First-principles data

Formula	Space group	Case	Theory	Remark	Result	experiment
GaAlSc2	P4/mmm, no. 123	-	GGA-PBEsol	without LO-TO splitting	highest zone-center phonon frequency 334 cm⁻¹	-
Cd3ZnS3Te	P3m1	+1.5% biaxial strain in the (0001) plane	r2SCAN+D4	-	volume 26.3 Å³ per atom	-
Zn2Mg4S4TeSe	Cm, no. 8	-	HSE	-	volume 23.8 Å³ per atom	-
SnTi2	I4/mmm, no. 139	applied [001]–[100] shear of +3.6%	r2SCAN+SOC	-	density of states within about 0.2 eV of the Fermi level 1.065 states/eV per atom; mean Fermi velocity 1.869 10⁵ m/s; energy relative to the unstrained cell 7.066 meV/atom; shear stress 3.442 GPa	-
MoBiN3	Cmcm, no. 63	-	GGA-PBEsol	-	volume 14.2 Å³ per atom	-
Be2SSe	I-42d, no. 122	+1.6% axial strain in the [100] direction	r²SCAN	-	volume 15.9 Å³ per atom	-
rhombohedral Al4C3	R-3m	-1% biaxial strain in the (10-10) plane	HSE	-	calculated band gap 2.07 eV	unstrained Al4C3 (R-3m): band gap 2.3 eV (single crystal, optical absorption)
YHCl2	P6_3/mmc, no. 194	-	optB88-vdW	-	bulk modulus 33 GPa	-
HRhTe2	Pmn2_1, no. 31	-	LDA	-	volume 20.7 Å³ per atom	-
Sr2Ag3In	Cm	at 3 GPa	PET-MAD-S 1.6 (machine-learned potential)	-	volume 24.9 Å³ per atom	-
ZrMgBaSe4	P4/nbm, no. 125	biaxial ε∥ = +1.6%, (001) plane	r²SCAN	-	strain normal to the (001) plane -0.505 %	-
AgMnInTe3	P1	-1.5% biaxial strain in the (100) plane	HSE	-	calculated band gap 1.35 eV	-
KLiZnSe2	I-4m2	-	PET-OMat-S (machine-learned potential)	-	lowest optical phonon at the zone centre (negative if imaginary) 61.95 cm⁻¹	-
GaLiRbCsH6	P3m1, no. 156	-	mBEEF	-	calculated band gap 2.07 eV	-
HfBaSb2O8	C2/m, no. 12	-	MACE-MPA-0 (machine-learned potential)	-	shear modulus (Hill average) 24.12 GPa; Young's modulus (Hill average) 60.47 GPa; Poisson's ratio (Hill average) 0.254; longitudinal speed of sound in a polycrystal 3.740 km/s; transverse speed of sound in a polycrystal 2.149 km/s; elastic Debye temperature 270.1 K	-
Cd4STe3	P3m1, no. 156	-	r2SCAN0	-	calculated band gap 2.00 eV	-